Computed values

## Ag1 Te2 Y1 (space group R-3m)
HSE06 with spin-orbit coupling results
calculated band gap: 1.2 eV

## Sr6ScGa(BO3)6 (space group R-3)
DFT (r2SCAN) results
calculated band gap: 5.3 eV

## In5As3Se3 (space group Pmm2)
G0W0 with spin-orbit coupling results
calculated band gap: 1.0 eV

## Ba7 O48 Sr1 Ta16 (space group P-31m)
r²SCANh results
calculated band gap: 5.7 eV

## 3R-AgInO2
hybrid DFT (HSE06) results
calculated band gap: 1.6 eV
measured: band gap = 2.05 eV (3-layer polytype, powder, diffuse reflectance)

## Bi3InTa4O16 (space group P1)
r²SCAN+rVV10 results
calculated band gap: 3.4 eV

## O8 Se8 Th1 Zr7 (space group R3)
r²SCANh results
calculated band gap: 2.7 eV

## Ag2 Cd1 Ge1 Se3 Te1 (space group P1)
hybrid DFT (HSE06) results
calculated band gap: 1.2 eV

## Ca1 O7 Ti3 (space group Pnma)
hybrid DFT (HSE06) results
calculated band gap: 4.8 eV

## Ge1 N4 Pb1 Zn2 (space group Pmn2_1)
hybrid DFT (HSE06) results
calculated band gap: 1.1 eV

## SrHgAs2O7 (space group P-1)
hybrid DFT (HSE06) results
calculated band gap: 3.2 eV

## Hf3 Si1 (space group P4_2/n)
DFT (r2SCAN) results
calculated band gap: 0.0 eV

## Ga2 S3 (space group R-3m)
hybrid DFT (HSE06) results
calculated band gap: 1.0 eV
measured: Ga2 S3 (Cc): band gap = 3.2 eV

## Ge38 I8 P1 Sb7 (space group R3)
HSEsol results
calculated band gap: 1.8 eV

## Ga1 In3 O6 (space group R-3)
DD-RSH-CAM with spin-orbit coupling results
calculated band gap: 4.1 eV

## Ga2 Gd1 O6 Y1 (space group Pmc2_1)
hybrid DFT (HSE06) results
calculated band gap: 5.8 eV

## stannite-type Cu2CdSiTe4
HSE06+D3 results
calculated band gap: 1.4 eV

## Ag3 P1 S4 (space group Pmn2_1)
hybrid DFT (HSE06) results
calculated band gap: 2.2 eV
measured: optical gap = 2.43 eV (at room temperature, by diffuse reflectance)

## Li2ZrN2 (space group P-3m1)
hybrid DFT (HSE06) results
calculated band gap: 2.8 eV

## C49 HfSi2 (space group Cmcm)
r²SCAN+rVV10 results
calculated band gap: 0.0 eV
measured: band gap = 0 eV (metallic, no gap)

## C4 Hf6 Pt1 (space group Cmcm)
hybrid DFT (HSE06) results
calculated band gap: 0.0 eV

## MgHg2Cd2Te5 (space group Cm)
hybrid DFT (HSE06) results
calculated band gap: 1.2 eV

## HgGaSbTe (space group R3m), start: HSE06
GW (G0W0 from HSE06) results
calculated band gap: 0.3 eV

## La8Ir24Al15Si (space group Cmm2)
DFT (r2SCAN) results
calculated band gap: 0.0 eV